First-principles data

- cubic AlP, +0.8% biaxial strain in the (110) plane: GLLB-SC (remark: doubtful) electron effective mass 0.34 m_e
- mullite-type Al4Bi2O9, +2% biaxial strain in the (001) plane, other dimensions held: DFT-PBEsol mean in-plane stress, positive in tension 4.902 GPa
- AlN, -2.4% uniaxial strain along [11-20]: MEAM (force field) volume 10 Å³/atom [measured: unstrained AlN (P63mc): volume = 10.43 Å³/atom (diffraction)]
- Os2RbSe6 in Fd-3m: r²SCAN+rVV10 volume 27 Å³/atom
- Mg3O2Se in P-3m1: DFT (r2SCAN) volume 13 Å³/atom
- γ-CuBr in F-43m: PBE+U bulk modulus 36 GPa [measured: bulk modulus = 38.7 GPa]
- NaYF4 in R-3m, on the lattice of NaInF4: DFT (r2SCAN) calculated smallest direct gap 8.120 eV
- ordered Ba0.5Sr0.5Hf0.5Zr0.5O3 in P2/m: DFT (r2SCAN) shortest distance from O to its first shell of neighbours 2.071 Å, longest distance from O to its first shell of neighbours 2.106 Å
- BaSc2TiO6 in Imm2: MACE-MPA-0+D3(BJ) (machine-learned potential) (remark: without LO-TO splitting) highest zone-center phonon 713 cm-1
- SnAlCoMn in F-43m: DFT-PBE density of states within about 0.2 eV of the Fermi level 0.626 states/eV per atom, mean Fermi velocity 2.874 10⁵ m/s, spin polarisation near the Fermi level -49.13 %, largest spin moment on one atom 3.134 μB
- IrTiO4 in Cmmm, -1% uniaxial strain along [001]: DFT-PBEsol density of states within about 0.2 eV of the Fermi level 0.366 states/eV per atom, energy relative to the unstrained cell 1.303 meV/atom, uniaxial stress, positive in tension -3.953 GPa
- HfRuSrBaO6 in F-43m: DFT-PBE density of states within about 0.2 eV of the Fermi level 0.269 states/eV per atom, spin polarisation near the Fermi level -97.71 %, largest spin moment on one atom 1.080 μB